Simulation summary

An isolated sheet of ZrPtS2Se2 (+3.2% equibiaxial in-plane strain) was studied in GFN1-xTB (tight binding) (remark: doubtful), where its conduction-band effective mass equals 0.58 m_e.

Within GW (G₀W₀@PBE), cubic SrTiO3 is found to have a theoretical energy band gap of 3.40 eV. Measurements on it find a band gap of 3.2 eV (298 K).

Within GGA-PBE, GeSiCSn (space group Cm) (+0.75% (100) biaxial strain) is found to have an a of 12.74 Å, a lattice constant b of 3.549 Å, a lattice parameter c of 7.056 Å, a mass density of 4.912 g/cm^3, a mean nearest-neighbor separation of 2.091 Å and a minimum first-shell coordination distance d_min of Ge of 2.330 Å.

SrRuO3 (space group I4/mcm) was studied in RPBE, where its net magnetization equals 0.38 μ_B/atom. Experiment gives SrRuO3 (orthorhombic) a saturation moment per atom of 0.28 μB (low temperature).

Within r²SCAN, Y2TaNbO8 (space group P2) (remark: doubtful) is found to have a conduction-band effective mass of 3.79 m_e.

Within r²SCAN, Ti3V3GaGe (space group R3) is found to have an average DOS within approximately ±0.2 eV of the Fermi level of 1.510 states/eV per atom.

MnNiAg2 (space group P4/mmm) (lattice fixed to that of MnNiZn2) was studied in GGA-PBE, where its net magnetization equals 0.98 μ_B/atom.

CuCdZn2O4 (space group Pm) was studied in MACE-MPA-0 (machine-learned potential), where its minimum optical phonon frequency ω_min at the Γ point (imaginary modes negative) equals 43.80 1/cm.

ordered Ge0.25Si0.75O2 (space group Cmmm) (+3% (001) biaxial strain, out-of-plane dimension fixed) was studied in GLLB-SC, where its conduction-band effective mass equals 0.43 m_e.

Ba2HfO4 (space group I4/mmm) (-3% strain along the [001] axis, no transverse cell relaxation) was studied in PET-OMat-S (machine-learned potential) (remark: without LO-TO splitting), where its highest Γ-point phonon frequency equals 577 1/cm.

Within BLYP, NbV2Si6 (space group C222) (remark: doubtful: it includes the strain energy of another functional's geometry) is found to have an E_form of -0.12 eV atom⁻¹.

Within PET-MAD-S 1.6 (machine-learned potential), Cs2NbF6 (space group P-3m1) is found to have an E_form of -3.25 eV atom⁻¹.

MgMnO2 (space group Cm) was studied in PET-OMat-S (machine-learned potential), where its θD from elastic constants equals 458.6 K.

Li3Sb (space group Fm-3m) (-1.2% biaxial strain in the (111) plane) was studied in GW (G₀W₀@PBEsol), where its theoretical energy band gap equals 1.31 eV. When unstrained Li3Sb (β, Fm-3m) is measured, the band gap is 1.25 eV.

Within rev-vdW-DF2, trigonal GeSb4Te7 is found to have a mean atomic volume of 31.7 Å3/atom.

Within DFT-LDA, BaO (space group P4/nmm) (remark: without LO-TO splitting) is found to have a highest Γ-point phonon frequency of 315 1/cm. In the lab, BaO (Fm-3m) shows a highest zone-centre phonon of 146 cm⁻¹ (infrared TO mode).

Within PBE+D3(BJ), ordered InSe0.25S0.75 (space group P1) (-1.5% (001) biaxial strain) is found to have a conduction-band effective mass of 0.25 m_e.

B1 AlN ([111] axis strained uniaxially by +1%) was studied in PBEsol+D3, where its minimum optical phonon frequency ω_min at the Γ point (imaginary modes negative) equals 476.0 1/cm.

Within GGA-PBEsol, SnSiO4 (space group P21) (+0.75% shear strain between [001] and [010]) (remark: doubtful) is found to have a hole effective mass mh* harmonically averaged over directions of 5.277 m_e.

Within vdW-DF, Li2Mn3NbO8 (space group C2/m) is found to have a maximum local spin moment of 3.534 μB.

B2AsSb (space group P-4m2) (+1% (001) biaxial strain) was studied in GGA-PBE, where its ε⊥ (normal to the (001) plane) equals -0.530 %.

GaAl3 (space group C2/m) (-1.5% biaxial strain in the (001) plane) was studied in PET-OMAD-S (machine-learned potential), where its strain energy Es equals 2.220 meV/atom and its average in-plane stress (σxx + σyy)/2 (tensile > 0) equals -1.506 GPa.

Within GGA-PBE, an isolated sheet of HfVS4 is found to have an average DOS within approximately ±0.2 eV of the Fermi level of 0.459 states/eV per atom, a spin polarization ratio near the Fermi energy of 94.10 % and a maximum local spin moment of 1.064 μB.

B2 NiAl (space group Pm-3m) was studied in GGA-PBE (remark: without LO-TO splitting), where its highest Γ-point phonon frequency equals 290 1/cm.

YNbO4 (space group Pmn21) was studied in MACE-MPA-0 (machine-learned potential), where its mean atomic volume equals 13.5 Å3/atom. As measured, YNbO4 (C2/c) has a volume of 12.22 Å³/atom (diffraction).

Pb2ZrSnO6 (space group P4mm) was studied in GGA-PBEsol, where its theoretical Eg^dir equals 2.594 eV.

MgCdZn2O4 (space group P4/mmm) was studied in PBE+D3, where its mean atomic volume equals 10.8 Å3/atom.

ordered Mg0.25Zn0.75O (space group Amm2) ([100] axis strained uniaxially by +1%) was studied in rigid-ion Morse (force field), where its strain energy Es equals 0.355 meV/atom and its uniaxial stress (tension positive) equals 0.915 GPa.

Within PET-OMat-S (machine-learned potential), Cd2SeTe (space group P3m1) (-1.5% biaxial strain in the (0001) plane) is found to have a mean atomic volume of 32.5 Å3/atom.

HfSi3O8 (space group P2/m) was studied in HSE06@PBE, where its theoretical energy band gap equals 3.65 eV.

HgTe (space group P3221) was studied in GW (G₀W₀@PBE), where its theoretical Eg^dir equals 1.156 eV. When HgTe (zincblende, F-43m) is measured, the band gap is 0.0 eV (298 K, zero-gap, direct).

Within r²SCAN, Cu2ZnGeTe4 (space group I-42m) is found to have an a of 6.025 Å, a lattice parameter c of 11.99 Å, a mass density of 5.919 g/cm^3, a mean nearest-neighbor separation of 2.580 Å, a minimum first-shell coordination distance d_min of Zn of 2.667 Å and a maximum first-shell Zn–neighbour separation r_max of 2.667 Å. In experiments on it, a = 5.999, c = 11.918 Å (powder X-ray diffraction) and the density is 6.067 g/cm³ (stannite, 300 K, X-ray).